Computed values

L12 TaRh₃ by DFT-r2SCAN -> electrical resistivity at 300 K 8 μΩ·cm
SrCuSbF (#129) by DFT-PBEsol -> electrical resistivity at 300 K 39 μΩ·cm
NaSn2As2 (R-3m) by DFT-PBEsol -> electrical resistivity at 300 K 95 μΩ·cm; vs experimental value: resistivity 290 μΩ cm (single crystal, in the basal plane, 295 K, two-probe)
MgPt₅P (#123) by DFT-r2SCAN -> electrical resistivity at 300 K 15 μΩ·cm
LuCoIn₅ (#123) by DFT-PBEsol -> electrical resistivity at 300 K 14 μΩ·cm
BaFe₂Al₆Si₃ (#191) by DFT-PBEsol -> electrical resistivity at 300 K 40 μΩ·cm
zirconium monoarsenide (#194) by DFT-r2SCAN -> electrical resistivity at 300 K 46 μΩ·cm
Na2Au (Fddd) by DFT-r2SCAN -> electrical resistivity at 300 K 9 μΩ·cm